Simulation summary

According to PBE, tetrataenite (NiFe) has a density of states within about 0.2 eV of the Fermi level of 0.614 states/eV per atom, a mean Fermi velocity of 4.616 10⁵ m/s, a spin polarisation near the Fermi level of -28.86 % and a largest spin moment on one atom of 2.567 μB. Experiment gives NiFe (alloy, Fm-3m) an ordered moment of 2.6 μB (for Fe, neutron diffuse scattering).

At the WC level, rock-salt scandium mononitride (space group Fm3̄m, cubic) shows a density of states within about 0.2 eV of the Fermi level of 0.028 states/eV per atom, a shear modulus (Hill average) of 167.5 GPa, a Young's modulus (Hill average) of 398.1 GPa, an elastic constant C11 of 429.2 GPa, an elastic constant C12 of 104.4 GPa and an elastic constant C44 of 171.1 GPa.

According to PBE, the iron gold silicide FeAuSi₂ (space group Pmn2₁, orthorhombic) has a density of states within about 0.2 eV of the Fermi level of 0.248 states/eV per atom, a spin polarisation near the Fermi level of 41.41 % and a largest spin moment on one atom of 1.091 μB.

According to vdW-DF-cx, Te (space group Pm-3m) has a density of states within about 0.2 eV of the Fermi level of 0.565 states/eV per atom and a mean Fermi velocity of 15.70 10⁵ m/s.

At the MS2 level, B2 TaMo shows a density of states within about 0.2 eV of the Fermi level of 0.584 states/eV per atom and a mean Fermi velocity of 8.038 10⁵ m/s.

At the PBEsol level, B20 manganese silicide ((001) in-plane biaxial strain of +1%, no out-of-plane cell relaxation) shows a density of states within about 0.2 eV of the Fermi level of 0.662 states/eV per atom, a spin polarisation near the Fermi level of -43.62 %, a largest spin moment on one atom of 0.958 μB, an energy relative to the unstrained cell of 3.446 meV/atom and a mean in-plane stress, positive in tension of 5.077 GPa. Measurements on unstrained MnSi (cubic B20, P213) find an ordered moment of 0.4 μB (for Mn, 0 K).

At the PBE+D3(BJ) level, 1T-platinum(IV) selenide (space group P3̄m1, trigonal) shows a density of states within about 0.2 eV of the Fermi level of 0.245 states/eV per atom.

According to revPBE, titanium mononitride has a density of states within about 0.2 eV of the Fermi level of 0.441 states/eV per atom, a mean Fermi velocity of 6.794 10⁵ m/s, a shear modulus (Hill average) of 182.2 GPa, a Young's modulus (Hill average) of 445.9 GPa, an elastic constant C11 of 559.5 GPa and an elastic constant C12 of 123.4 GPa. Experimentally, it has a shear modulus of 173 GPa (Brillouin scattering), a Young's modulus of 343 GPa, a C11 of 625 GPa (cubic) and a C12 of 165 GPa (cubic).